compound & symmetry & case & experimental value & theory & remark & result \\
\hline
Ti2Ni-type Hf$_2$Rh & - & Zr$_{Hf}$ defect (6-fold site), site fraction 1/16 & - & HSEsol & - & electronic DOS in a window of about ±0.4 eV centered on the Fermi energy 0.628 states/eV per atom \\
intermetallic Sr$_2$Cu & C2/m & - & - & PBEsol & without LO-TO splitting & ω$_{max}$(Γ) 178 cm^-1 \\
Ga-III & I4/mmm & (101) surface plane, d$_{slab}$ = 9.5 Å & Ga (Cmce): work function = 4.2 eV (metallic) & r2SCAN & - & work function Φ 4.05 eV \\
RbKC2 & Pnma & (010) surface, 11.4 Å film & - & LDA & - & IP 3.81 eV \\
Sc6O3N2 & C2/m & - & - & r2SCAN & - & bulk modulus B$_0$ 167 GPa \\
magnesium zirconium titanium oxide MgZrTiO$_5$ & C2/m & (100) surface plane, d$_{slab}$ = 10.0 Å & - & r2SCAN & - & IP 7.47 eV \\
barium calcium silver sulfide Ba$_2$CaAg$_2$S$_4$ & C2/m & - & - & PBEsol & - & isotropic aggregate V$_S$ 2.331 km/s; Debye temperature from elastic constants 270.1 K \\
RbCrSe2 & R3m & neutral Cu interstitial, 28-atom cell & - & HSE06 & - & calculated largest energy gap near the Fermi level 0.994 eV; calculated energy separation between the highest filled and lowest empty states 0.287 eV; total spin moment m$_s$ of the cell 22 μ_B; largest on-site spin moment 3.391 μ_B \\
barium lanthanum palladium antimonide BaLaPd$_2$Sb$_2$ & P-3m1 & - & - & WC & - & electronic DOS in a window of about ±0.2 eV centered on the Fermi energy 0.389 states/eV per atom \\
strontium aluminum telluride SrAl$_2$Te$_4$ & I422 & (100) surface plane, d$_{slab}$ = 16.4 Å & - & LDA & doubtful: it includes the strain energy of another functional's geometry & specific surface energy 0.29 J/m² \\
wurtzite-stannite Cu$_2$HgS$_4$Si & - & Mn$_{Si}$ defect, site fraction 1/4 & - & HSE12s & doubtful: the cells may be in different spin or electronic states, so their differences needn't come from the stated change & calculated largest energy gap near the Fermi level 1.099 eV; calculated energy separation between the highest filled and lowest empty states 0.283 eV; largest on-site spin moment 4.384 μ_B \\
rock-salt CTa & Fm-3m & (001) surface plane, d$_{slab}$ = 11.1 Å & work function = 4.3 eV ((001) face, experiment quoted from Aizawa) & r2SCAN+rVV10 & - & work function Φ 3.66 eV \\